## GaAs with 50% GaP, doped with 10^18.9 cm⁻³ Mg, grown at 1000 °C with anion share 0.8 and 10^−2 bar of hydrogen, annealed at 500 °C
VASP (PBEsol) results
log10 of the free hole concentration p in cm⁻³: 18.90
log₁₀ of the solubility C_sol in cm⁻³: 19.71
dopant chemical potential relative to saturation: -0.294 eV

## PaOTe (P4/nmm, tetragonal)
r²SCAN results
maximum magnetic moment on an individual atom: 0.78 μ_B
saturation magnetic polarisation Js: 0.17 T
Fermi-level spin polarization magnitude: 77 %

## Heusler Ru2TaGa (110) surface
r²SCAN results
specific surface energy: 2.70 J m⁻²

## La2MgGe2 (210) surface (P4/mbm, tetragonal)
r²SCAN results
specific surface energy: 1.13 J m⁻²

## TiN: the TiN(001) surface with 2 O and 1 H added, and 1 N removed, structure ea1185
Our DFT code (PBEsol) results
energy relative to the initial configuration: 0.14 eV

## NiOsIr2 (I-4m2, tetragonal)
r²SCAN results
magnetic moment per atom: 0.18 μB/atom

## Al2O3: α-Al2O3 with 1 C and 1 N added, and 1 Al and 2 O removed, structure 27291f
Our DFT code (PBEsol) results
energy relative to the initial configuration: -1.02 eV

## CuPdO2 (Pmmm, orthorhombic)
r²SCAN results
density ρ: 7.19 g/cm³
cohesive energy per atom: 4.08 eV atom⁻¹
density of states at the Fermi level: 0.28 per eV per atom

## ZnAl2S4 (P2_1, monoclinic)
r²SCAN results
theoretical band gap Eg: 3.16 eV
lab value: ZnAl2S4 (layered hexagonal): band gap 4.36 eV

## AgI (Fm-3m)
HSE results
theoretical direct gap Eg^dir: 3.55 eV
lab value: AgI (P63mc): band gap 2.8 eV

## Lu2O2S (P-3m1, trigonal)
r²SCAN results
magnetic moment per atom: 0.00 μB/atom

## TiNb (Pm-3m, cubic)
r²SCAN results
formation energy from the elements: 0.09 eV atom⁻¹

## SiO2: α-quartz with 1 B added, and 1 O and 1 Si removed, in charge state −1, structure 8ff038
Our DFT code (PBEsol) results
energy relative to the initial configuration: -4.10 eV

## SiGeO4 in the SSZ-35 (STF) framework at 4 bar and 320 K
PBE-D3(BJ) results
energy ΔE above the quartz-type phase: 17.8 kJ/mol per T

## Mg2PtTe (10-17) surface (R-3m, rhombohedral)
r²SCAN+rVV10 results
specific surface energy: 0.13 J m⁻²

## DyCoAl4Si2 (P4/mmm, tetragonal), H_i defect
r²SCAN results
remark: 4f moments left out
H binding energy (one added atom): -0.27 eV
ΔV_rel(H_i): 2.4 Å3
net cell magnetic moment change ΔM for one added H atom: 0.00 μ_B